Ga8Se5S3 [P3m1], at 2 GPa by r²SCAN+D4 -> calculated VBM–CBM gap 1.40 eV
CoPd2PtSi5 [P3m1], uniaxial [0001] strain of -1.5% by HSEsol+SOC -> calculated VBM–CBM gap 0.00 eV
Co5Pb [Cmmm] by BEEF-vdW -> calculated VBM–CBM gap 0.00 eV
In2Ga3Al3P8 [P3m1] by GW (G0W0 from HSE06) -> calculated VBM–CBM gap 2.11 eV
Mg6Te5Se [C2/m], +1.2% shear strain between [001] and [010] by HSE06 -> calculated VBM–CBM gap 1.12 eV
GeS3 [P2_1/m], in the unit cell of GeSe3 by r²SCAN+rVV10 -> calculated VBM–CBM gap 0.23 eV [expt.: unstrained GeS3 (amorphous): optical gap 2.73 eV]
C2GaNb4 [R-3m], +2% [11-20] uniaxial strain, lateral dimensions fixed by PBEsol -> calculated VBM–CBM gap 0.00 eV
Pt2Au [Fd-3m], on the lattice of Pt2Cu by HSE06 -> calculated VBM–CBM gap 0.00 eV
CdPb4S3Se2 [I4/mmm] by PBE0 -> calculated VBM–CBM gap 1.77 eV
Hg3CdSe2Te2 [R3m], on the lattice of Hg3ZnSe2Te2 by PBEsol -> calculated VBM–CBM gap 0.00 eV
Cu2MgPd5 [I4/mmm] by HISS -> calculated VBM–CBM gap 0.00 eV
monoclinic AlNbO4 [C2/m], -0.75% uniaxial strain along [010] by HSE06 -> calculated VBM–CBM gap 5.25 eV
NiSe4Y5 [I4/m], (001) plane strained biaxially by +0.8% by HISS -> calculated VBM–CBM gap 0.00 eV
BeSiSr [Pnma] by HSEsol -> calculated VBM–CBM gap 0.00 eV
Al2FeHf2Ir2Mn [P-4m2] by HSE06 -> calculated VBM–CBM gap 0.00 eV
AsSU [P4/nmm] by r2SCAN -> calculated VBM–CBM gap 0.00 eV [expt.: band gap 0 eV (a metal, no gap)]
Cd6Hg2S7Se [P3m1], (11-20) plane strained biaxially by +2% by r2SCAN -> calculated VBM–CBM gap 0.55 eV
Se2Ti [Pbcn], in the unit cell of PbSe2 by HSE06 -> calculated VBM–CBM gap 1.16 eV [expt.: unstrained Se2Ti (1T, normal state (1x1x1), P-3m1): band gap 0.08 eV (300 K, ARPES)]
Ge2O6SnTi [Fm-3m] by r2SCAN -> calculated VBM–CBM gap 2.19 eV
Cu2O4Sr [I4_1/a], shear strain of +3.6% between the [110] and [001] directions by r2SCAN -> calculated VBM–CBM gap 0.91 eV
H2Na2Te [C2/c] by HSE06 -> calculated VBM–CBM gap 3.68 eV
Cu2HgSnSe2S2 [Fmm2] by vdW-DF3-opt1 -> calculated VBM–CBM gap 0.00 eV
Br2ISc [C2/m], (001) plane strained biaxially by +2.4% by RS-DDH -> calculated VBM–CBM gap 4.35 eV
MoNa3O4 [I-42m], in the unit cell of Na3CrO4 by LDA -> calculated VBM–CBM gap 0.00 eV